Crystal; Space group; Case; Theory; Volume [Å³/atom]; observed
KInP₂S₇; C2; under an applied pressure of 0.5 GPa; GGA-PBEsol; 24.1; KInP2S7 (C2) at ambient pressure: volume 24.74 Å³/atom (diffraction)
C₆H₃F₃; C2/c; under an applied pressure of 2 GPa; r²SCAN+D3(BJ); 9.5; C6H3F3 (C2/c) at ambient pressure: volume 11.65 Å³/atom (233 K, diffraction)